Computed values

At the PET-OMat-S (machine-learned potential) level, orthorhombic TaTiV5Pd [Immm] shows a Voigt–Reuss–Hill shear modulus of 39.08 GPa, a Hill-averaged Young's modulus of 108.9 GPa, a νH of 0.393, an aggregate compressional wave velocity VP of 5.140 km s⁻¹, a polycrystalline transverse sound velocity of 2.159 km s⁻¹ and a Debye temperature from elastic constants of 297.4 K.

According to PET-OMat-S+D3(BJ) (machine-learned potential), rhombohedral PbZnTe2 [R3m] (ε_biax = +2% in the (0001) plane) has a volume per atom of 34 Å³ per atom.

At the HSE06+D3(BJ) level, triclinic C16H4Cl4N4 [P-1] (ε_biax = +0.5% in the (001) plane) shows a volume per atom of 13 Å³ per atom. Experiment gives unstrained C16H4Cl4N4 (P-1) a volume of 12.89 Å³/atom (296 K, diffraction).

At the r2SCAN level, orthorhombic HfZr2TiN4 [Fmmm] shows an average DOS within approximately ±0.4 eV of the Fermi level of 0.355 states/eV per atom and a ΔE relative to the Pmmm configuration of -9.673 meV per atom.

At the LDA level, rhombohedral CaAl2As2 [R-3m] (under +3.6% shear between [1-100] and [11-20]) shows a computed bandgap energy of 0.0 eV.

According to PET-OMat-S (machine-learned potential), tetragonal Pt4Ni3PdAu4Al4 [I4mm] has a Voigt–Reuss–Hill shear modulus of 46.23 GPa, a Hill-averaged Young's modulus of 126.7 GPa, an elastic constant C11 of 225.4 GPa, an elastic constant C12 of 115.5 GPa, an elastic constant C13 of 147.2 GPa and an elastic constant C33 of 192.3 GPa.

According to TM, ScGeNO2 [I212121] (remark: doubtful: it includes the strain energy of another functional's geometry) has a formation energy of -1.8 eV atom⁻¹.

At the PBEsol level, a 2D sheet of Sn3TeSeS4 (remark: doubtful) shows a conduction band minimum below the vacuum level of 5.1 eV.

At the rSCAN level, Cs2YScO4 [P-3m1] shows an electron band mass of 0.47 m_0.

At the r2SCAN level, monoclinic Ti4Ni4GeSi3 [Pm] shows an average DOS within approximately ±0.4 eV of the Fermi level of 0.471 states/eV per atom.

At the HSE06 level, monoclinic K2AgMnBr6 [C2/m] (ferromagnetic) shows a net magnetic moment μ of 0.4 μB per atom.

According to PBEsol+SOC, tetragonal Ag2CoSiTe4 [I-4] (remark: not the ground state) has an average DOS within approximately ±0.2 eV of the Fermi level of 0.351 states/eV per atom, a maximum site-projected spin moment of 2.053 Bohr magnetons and a maximum on-site orbital magnetic moment (absolute value) of 0.191 Bohr magnetons.

At the r2SCAN level, monoclinic HfTaV2C4 [C2/m] (ε_[100] = +1.5%, uniaxial) shows a total energy per atom referenced to zero strain of 3.471 meV per atom and a σ (uniaxial, tension positive) of 7.351 GPa.

At the r2SCAN level, tetragonal ScAg2O4 [I4_1/a] shows a volume per atom of 12 Å³ per atom.

At the SevenNet-0 (machine-learned potential) level, tetragonal AgSnBi [P4_2/mmc] shows a volume per atom of 28 Å³ per atom.

At the SevenNet-0 (machine-learned potential) level, tetragonal Cu2CdSiSe4 [I-42m] shows a lowest Γ-point phonon frequency excluding acoustic modes (imaginary reported as negative) of 41.87 cm-1.